Calculated properties

1. Ba2LaRuO6 [R-3], [0001] axis strained uniaxially by -1%: PBEsol+DMFT (remark: not the ground state) theoretical band gap 1.3 eV
2. half-Heusler ZrPdGe: HSE06 theoretical direct band gap 1.717 eV
3. TaW2Mo [Immm], P = 4 GPa: TM volume 16 Å³ per atom
4. Ca3SiO [Imma], ε_biax = +2% in the (001) plane, all other strains zero: r2SCAN+D3(BJ) theoretical direct band gap 0.280 eV [experiment: unstrained Ca3SiO (Imma): band gap = 0.87 eV (powder, diffuse reflectance)]
5. Ca2Ni3 [P-3m1]: r2SCAN ΔEf -0.1 eV per atom
6. InGaNBi [P3m1]: PBEsol (remark: without LO-TO splitting) highest phonon wavenumber at q = 0 (without LO–TO splitting) 535 1/cm
7. CdNiC2O6 [R-3], +2% biaxial strain parallel to (0001): PBEsol largest single-site spin moment (m_max) 1.602 μB, total energy per atom referenced to zero strain 5.746 meV/atom, ⟨σ∥⟩ (tension positive) 4.577 GPa
8. Cd2HgZnTe4 [Pmm2]: r2SCAN volume 34 Å³ per atom
9. MoPt3 [Pmmn], +1.6% biaxial strain in the (100) plane: MEAM (force field) total energy per atom referenced to zero strain 7.917 meV/atom, ⟨σ∥⟩ (tension positive) 5.022 GPa
10. Be2PN3 [Cmc21], P = 10 GPa: PBEsol volume 7 Å³ per atom
11. TaRu2Sb [P4/mmm]: MN15-L theoretical band gap 0.0 eV
12. InGa5Al2As8 [R3m]: PBEsol elastic stiffness c44 34.42 GPa, Poisson's ratio (Hill) 0.257, Vickers hardness (empirical model) 5.917 GPa, vL (polycrystal) 4.915 km s⁻¹, transverse elastic wave velocity in the polycrystal 2.811 km s⁻¹, Debye temperature from elastic constants 325.2 K
13. Ca2AgAu [Amm2]: PBEsol minimum optical phonon frequency ω_min at the Γ point (imaginary modes negative) 70.94 1/cm, electron-phonon coupling strength λ 0.273, mean free path le of conduction electrons at room temperature 11.97 nm
14. RhPdZnAl [P4mm], at 6 GPa: r2SCAN lattice constant a 2.991 Å, lattice constant c 5.895 Å, D_calc 9.498 g/cc, mean nearest-neighbour distance 2.558 Å, minimum distance from Zn to its nearest neighbors 2.584 Å, longest center-to-vertex distance in the Zn coordination polyhedron 3.033 Å
15. NiCuSb2 [P-3m1], ε_biax = +2% in the (11-20) plane, all other strains zero: optB88-vdW theoretical band gap 0.0 eV
16. KSbTe2 [R-3m]: PET-OMat-S (machine-learned potential) ΔEf -0.5 eV per atom